HSE06 gives ThZr2GeO8 (I-42m) a calculated minimum direct band gap of 5.88 eV. strained cells' stresses (PBEsol) gives Ho2SeS2 (Immm) a longitudinal modulus used as AMSET input of 93 GPa. r2SCAN gives M-type lutetium orthotantalate (C2/c) a low-frequency dielectric constant of 19.2. Experiment gives LuTaO4 (M'-type fergusonite, P2/a, P2/c) a static permittivity of 16.2 (ceramic, 300 K, infrared reflectivity fit). r2SCAN gives ScNb3Ru4 (P4/mmm) a total magnetic moment per atom of 0.00 Bohr magnetons per atom. r2SCAN+rVV10 predicts that La2Ni2I (P63/mmc) has a formation energy of -0.77 eV per atom. HSE06 gives Sc2Ta4O2Se11 (P-1) a calculated minimum direct band gap of 1.12 eV and a calculated band gap with SOC of 1.04 eV. HSE06 predicts that WO3 (Cc) has a calculated band gap E_g of 4.38 eV. Measurements on WO3 (monoclinic I (γ-WO3), P21/c) find a band gap of 2.71 eV (powder, quasi-cubic crystals, mixed {002}, {200}, {020} facets). r2SCAN, of the electrons alone, at long wavelengths gives Rb3GeS3 (C2/m) a birefringence magnitude of 0.030 and an optical refractive index of 1.898. HSE06 gives WSe2 (tungsten(IV) selenide) (P-6m2) a calculated band gap E_g of 1.91 eV. As measured, WSe2 (P-6m2) has an optical gap of 1.74 eV (film, 1 layer, 12 K, micro-photoluminescence). r2SCAN+rVV10 predicts that Zr2SnB (P63/mmc) has an atomic volume of 19.3 Å3/atom. HSE06 gives PbPtS (R3) a total magnetic moment per atom of 0.00 Bohr magnetons per atom. r2SCAN gives Na3TlF6 (R3) (gap: own, wavelength: 589, thickness: 500) a calculated absorption onset offset E_onset − E_g of 0.42 eV, a calculated Kane energy parameter of the lowest vertical band-to-band transition of 0.04 eV, a polarization anisotropy of the absorption onset of 0.07 eV, an optical absorption coefficient α at 589 nm of 0.00 per μm, a theoretical maximum solar cell efficiency for a film 500 nm thick of 0.0 % and a 589 nm refractive index of 1.51. r2SCAN predicts that Cs2Pb2ClF5 (P4mm) has a total magnetic moment per atom of 0.00 Bohr magnetons per atom. r2SCAN predicts that La6WO12 (R-3) has a formation energy of -3.50 eV per atom. When La6WO12 (phase not stated) is measured, the formation enthalpy is -6412 kJ/mol. PBEsol predicts that CaRhO3 (Cmcm) has an atomic volume of 10.9 Å3/atom. r2SCAN predicts that NaSr3SbO6 (R-3c) has a total magnetic moment per atom of 0.00 Bohr magnetons per atom.